Computed values

thortveitite-type Sc₂Ge₂O₇, +0.75% equibiaxial strain in (100) / r²SCAN (remark: without LO-TO splitting) / highest zone-center phonon: 1028 cm-1
Ga₄Pt₃Sr (space group P4/mmm) / PET-OMAD-S (machine-learned potential) (remark: without LO-TO splitting) / highest zone-center phonon: 195 cm-1
GaTaO4 (space group Cmmm) / DD-r²SCANH / calculated band gap: 4.15 eV [measured: GaTaO4 (P2/c): band gap = 4.61 eV (powder, diffuse reflectance)]
TlFrIBr (space group P2/m) / PBEsol / volume: 45.7 Å³/atom